Calculated properties

LDA predicts that trigonal Zr₂S₂SeTe (P3m1) ((0001) biaxial strain, ε = +1%) has a volume of 23.7 Å³/atom.

HSE06+D3 gives ZnAt2 (P-3m1) a theoretical smallest direct gap of 2.390 eV.

r2SCAN+rVV10 gives 2H-tungsten telluride ((0001) plane strained biaxially by +2.4%, remaining dimensions unchanged) a mean distance to the nearest neighbour of 2.740 Å, a shortest distance from W to its first shell of neighbours of 2.740 Å and a longest distance from W to its first shell of neighbours of 2.740 Å.

r2SCAN+rVV10 predicts that orthorhombic Si₂Se (Cmcm) (under 2 GPa) has a lowest optical phonon at the zone centre (negative if imaginary) of 57.35 cm⁻¹.

PET-OMAD-S (machine-learned potential) gives monoclinic KAlS₂ (C2/c) a formation energy of -1.29 eV/atom.

In the lab, unstrained GaSb (cubic, F-43m) shows a thermal conductivity of 0.35 W/(cm K) (298 K). r²SCAN predicts that zinc-blende gallium antimonide (shear strain of +2.4% between the [001] and [110] directions) has a lowest optical phonon at the zone centre (negative if imaginary) of 220.0 cm⁻¹, a mean lattice thermal conductivity at 300 K of 36.81 W/(m K) and a mean lattice thermal conductivity at 300 K with a single isotope of each element of 37.75 W/(m K).

PET-OMat-S (machine-learned potential) gives cubic MnZrF6 (Fm-3m) (+1% biaxial strain in the (001) plane) (remark: without LO-TO splitting) a highest zone-center phonon frequency of 607 cm-1.

r2SCAN+D4 predicts that monoclinic Zn₆SSe₂Te₃ (Pm) (remark: doubtful: it includes the strain energy of another functional's geometry) has a formation energy of -0.69 eV/atom.

PET-OMat-S (machine-learned potential) gives cubic Ba₂TiFeO₆ (Fm3̄m) a bulk modulus of 132 GPa.

LDA predicts that tetragonal FeCu₂Pt (P4/mmm) has a net magnetic moment of 0.85 μB/atom.

HSE predicts that trigonal LaInGa (P3m1) (remark: without LO-TO splitting) has a highest zone-center phonon frequency of 215 cm-1.

As measured, NbPtSi (Pnma) has a volume of 15.00 Å³/atom (diffraction). r²SCAN predicts that orthorhombic NbPtSi (Pnma) has a volume of 15.2 Å³/atom.

Experiment gives SnO2 (P42/mnm) a volume of 11.92 Å³/atom (diffraction). GGA-PBEsol predicts that anatase-type stannic oxide has a volume of 13.7 Å³/atom.

r²SCAN gives Ru3As7P5 (P1) (+3% uniaxial strain along [010]) an energy relative to the unstrained cell of 9.202 meV/atom and a uniaxial stress, positive in tension of 5.569 GPa.

rVV10+SOC predicts that trigonal Hf₂SnSe₄Te₂ (P3m1) has a density of states within about 0.2 eV of the Fermi level of 0.240 states/eV per atom.

GGA-PBEsol gives tetragonal Au₃CuCl₄ (I4̄2m) (at the lattice parameters of Ag₃CuCl₄) (remark: without LO-TO splitting) a highest zone-center phonon frequency of 238 cm-1.

r²SCAN gives tetragonal Ti₃RuCd₂ (P4/mmm) a spin polarisation near the Fermi level of -2.63 % and a largest spin moment on one atom of 0.975 μB.

N12 predicts that hexagonal InGa₂Sb₃ (P6₃mc) has an elastic constant C44 of 21.53 GPa, a Poisson's ratio (Hill average) of 0.264, a Vickers hardness (empirical estimate) of 3.838 GPa, a longitudinal speed of sound in a polycrystal of 3.768 km/s, a transverse speed of sound in a polycrystal of 2.133 km/s and an elastic Debye temperature of 225.6 K.

r2SCAN+rVV10 gives HfSTe (P-6m2) a formation energy of -1.17 eV/atom.

GGA-PBEsol predicts that Mn2OSe (I-42d) (on the lattice of Zn2OSe) has a density of states within about 0.2 eV of the Fermi level of 0.832 states/eV per atom, a spin polarisation near the Fermi level of 15.67 % and a largest spin moment on one atom of 3.610 μB.

GGA-PBEsol gives MgCdSSe (P3m1) (at 6 GPa) a lowest optical phonon at the zone centre (negative if imaginary) of 30.90 cm⁻¹, a mean lattice thermal conductivity at 300 K of 2.660 W/(m K), a lattice thermal conductivity across the c axis at 300 K of 2.789 W/(m K), a lattice thermal conductivity along the c axis at 300 K of 2.401 W/(m K) and a mean lattice thermal conductivity at 300 K with a single isotope of each element of 2.684 W/(m K).

SevenNet-0 (machine-learned potential) gives monoclinic BaSr₅O₂S₄ (Cm) a formation energy of -2.25 eV/atom.

r²SCAN gives trigonal BeCd₂Te₃ (P3m1) ((0001) biaxial strain, ε = +2.4%) a lattice constant a of 4.519 Å, a lattice constant c of 21.67 Å, a density of 5.343 g/cm³, a mean distance to the nearest neighbour of 2.662 Å, a shortest distance from Cd to its first shell of neighbours of 2.809 Å and a longest distance from Cd to its first shell of neighbours of 2.823 Å.

r²SCAN predicts that Na4Ni5Pd (Cm) (remark: doubtful) has a volume of 17.8 Å³/atom.